Q: What does PBE give for NbMnP (space group Pnma) (no spin)?
A: The volume is 13.1 Å³/atom.

In experiments on CdTe (F-43m), the volume is 34.01 Å³/atom (diffraction).
Task: estimate the r²SCAN+rVV10 result for cadmium telluride (space group P4/nmm, No. 129).
Answer: volume 31.1 Å³/atom

As measured, Mn2CrSbO6 (P21/c) has a volume of 10.63 Å³/atom (300 K, diffraction).
Q: What does r²SCAN+U give for Mn2CrSbO6 (space group R3, No. 146)?
A: The volume is 11.3 Å³/atom.

In the lab, La2Ti2O7 (P21) shows a volume of 12.65 Å³/atom (diffraction).
Q: What does r2SCAN give for pyrochlore La2Ti2O7 (space group Fd-3m)?
A: The volume is 12.9 Å³/atom.

Task: estimate the r²SCAN+U result for Sr3Co2O6 (space group Imm2).
Answer: volume 13.6 Å³/atom

Task: estimate the r²SCAN+rVV10 result for Mn3F8 (space group C2/m).
Answer: volume 12.8 Å³/atom

Task: estimate the r²SCAN+U+rVV10 result for Co(OH)3 (space group Cm).
Answer: volume 6.8 Å³/atom

Experimentally, BaMnO3 (R-3m) has a volume of 12.93 Å³/atom (diffraction).
Task: estimate the r²SCAN+rVV10 result for 9R-BaMnO3 (space group R-3m).
Answer: volume 12.7 Å³/atom